Li2O2 (space group Pmmn); r2SCAN; electronic permittivity: 2.74; lowest optical vibration: 113 cm⁻¹; highest vibration at Γ, with the longitudinal shift: 867 cm⁻¹; polar coupling factor 1/ε∞ − 1/ε0: 0.250
cinnabar HgTe; r2SCAN; static dielectric constant: 29.0 [observed: HgTe (phase not stated): static permittivity 21 (77 K, reflectance)]
MoCrC2 (space group P-6m2); PBEsol; rise of pressure for each kelvin at fixed volume and 300 K by PBEsol: 4.47 MPa/K
Al3NbV2O12 (space group C2/m); r2SCAN; density: 3.92 g/cm³; energy above competing phases: 13 meV/atom; cohesive energy: 6.29 eV/atom
Li2BeF4 (space group No. 63); r2SCAN+rVV10; volume: 8.9 Å³ per atom [observed: Li2BeF4 (R-3): volume 10.82 Å³/atom (diffraction)]
CaRh2O4 (space group Fd-3m), temperature: 300, grain: 20; Boltzmann equation in PET-MAD, on a structure that the potential relaxed and DFT didn't; share of the lattice thermal conductivity that is tunnelling between modes at 300 K by the Boltzmann equation in a learned potential: 5 %; share of the heat-carrying phonons' scattering that is by four-phonon collisions at 300 K by the Boltzmann equation in a learned potential: 2 %; free path beyond which half of the heat is carried at 300 K by the Boltzmann equation in a learned potential: 63.3 nm; mean lattice thermal conductivity in grains of 20 nm at 300 K by the Boltzmann equation in a learned potential: 6.01 W/(m K)
CaHgCl4 (space group P2/c); r2SCAN+rVV10; density: 3.95 g/cm³; cohesive energy: 3.16 eV/atom
Mg3Pd3GeSb2 (space group No. 44), wavelength: 633, thickness: 10; PBEsol; least plasma energy over polarisations: 5.18 eV; width of the clear window above the lowest plasmon: 0.00 eV; reflectance at 633 nm: 71 %; plasmonic quality −ε1/ε2 at 633 nm: 1.92; lightness L*: 61; redness a*: 48